* PbZr3O8 (I-42m), conduction-band electrons: r2SCAN + SOC Seebeck coefficient α for a doping density of 1e+18/cm³ at 300 K -486 μV K⁻¹, Seebeck coefficient α for a doping density of 1e+19/cm³ at 300 K -291 μV K⁻¹, Seebeck coefficient α for a doping density of 1e+20/cm³ at 300 K -121 μV K⁻¹, Seebeck coefficient α for a doping density of 1e+21/cm³ at 300 K -36 μV K⁻¹
* Mg3MnO2(BO3)2 (C2/m): r2SCAN+U computed electronic band gap 1.75 eV
* TiSi2-type titanium digermanide: r²SCAN αV/3 at 300 K 12.4 10⁻⁶/K, average linear CTE (300–1000 K) 13.2 10⁻⁶/K, full-QHA average linear expansion coefficient α at 300 K 13.3 10⁻⁶/K, electronic component αe of the coefficient of thermal expansion 0.1 10⁻⁶/K, average Gruneisen parameter at 300 K 1.77, thermal pressure coefficient at 300 K 4.3 MPa/K
* MgCdTe2 (R3m), holes: r2SCAN + SOC (S²σ/τ)_max at T = 300 K subject to abs(S) ≥ 100 μV/K 6.7 ×10¹⁰ W/(m K² s)
* Er2S3 (erbium sesquisulfide) (Pnma): r²SCAN average phonon frequency of the Er atoms 107 cm^-1, average phonon frequency of the S atoms 246 cm^-1
* Sc2Se2S (Immm), for T = 600 K: r²SCAN median mean free path of heat-carrying phonons 16 nm, median velocity of the phonons responsible for heat conduction 2.8 km s⁻¹, median heat-carrier lifetime 5.4 ps
* GaAlSb2 (R3m): r2SCAN+rVV10 specific heat at constant volume at 298 K 0.272 J/(g K)
* γ-TeO2 (P212121), electrons: r2SCAN + SOC peak relaxation-time-normalized power factor at 300 K 8.4 ×10¹⁰ W/(m K² s), peak relaxation-time-normalized power factor at 600 K 23 ×10¹⁰ W/(m K² s), peak relaxation-time-normalized power factor at 900 K 35 ×10¹⁰ W/(m K² s)
* PdSe2 (palladium diselenide) (C2/c), for T = 300 K: r²SCAN phononic part of the thermal conductivity for heat flow along the crystallographic a axis 8.5 W/(m·K), κL along b 4.9 W/(m·K), LTC along the c-axis 11 W/(m·K); vs measured: PdSe2 (Pbca): thermal conductivity = 9.4 W/(m K) (nanostructure, 9.6 nm, in the basal plane, 295 K, suspended thermal bridge)
* SrZr3O4F6 (Fm-3m), for T = 600 K: r²SCAN frequency at 50% cumulative lattice thermal conductivity for 100 nm grains 76 cm^-1, frequency at 90% cumulative lattice thermal conductivity for 100 nm grains 284 cm^-1
* Ag2CdSnSe2S2 (Fmm2), electrons: r2SCAN + SOC (remark: The undoped crystal's own electrons and holes change the coefficient by 10 μV/K or more up to 10¹⁸ per cm³ at 600 K and up to 10¹⁹ at 900 K, and the second set's often at heavier doping and lower temperature too. Those values hang on the gap, and on giving electrons and holes the same relaxation time. r2SCAN usually makes a gap too narrow. HSE06 gives these bands a gap of 0.91 eV) Seebeck coefficient α for a doping density of 1e+18/cm³ at 300 K -195 μV K⁻¹, Seebeck coefficient α for a doping density of 1e+19/cm³ at 300 K -68 μV K⁻¹, Seebeck coefficient α for a doping density of 1e+20/cm³ at 300 K -24 μV K⁻¹
* Li2ZnSiO4 (P21/c): r²SCAN average second-order on-site IFC of Li atoms 78 N/m, average second-order on-site IFC of Zn atoms 196 N/m, average second-order on-site IFC of Si atoms 731 N/m, average second-order on-site IFC of O atoms 291 N/m
* BaSrGaGeN (P21/m), electrons: HSE06 + SOC Seebeck coefficient α for a doping density of 1e+18/cm³ at 900 K 102 μV K⁻¹, Seebeck coefficient α for a doping density of 1e+19/cm³ at 900 K -33 μV K⁻¹, Seebeck coefficient α for a doping density of 1e+20/cm³ at 900 K -221 μV K⁻¹, Seebeck coefficient α for a doping density of 1e+21/cm³ at 900 K -79 μV K⁻¹
* Sr2ZnAsN (P2_1/m), for T = 600 K: r²SCAN size of cubic forces relative to harmonic forces in per cent for classical thermal motion 27, four-phonon scattering as a percentage of all scattering of heat-carrying phonons 14, off-diagonal contribution to lattice thermal conductivity in percent 10
* NiMn4O8 (C2/m): r2SCAN+U average second-order on-site IFC of Ni atoms 184 N/m, average second-order on-site IFC of Mn atoms 400 N/m, average second-order on-site IFC of O atoms 232 N/m
* BaGa2GeSe6 (BGGSe) (P1): r2SCAN and r2SCAN+rVV10 (remark: signs depend on the cell's orientation) electro-optic tensor element r11 -3.71 pm/V, electro-optic tensor element r22 -3.39 pm/V, electro-optic tensor element r12 -2.91 pm/V, electro-optic tensor element r61 -2.58 pm/V, electro-optic tensor element r43 2.28 pm/V, electro-optic tensor element r33 -2.24 pm/V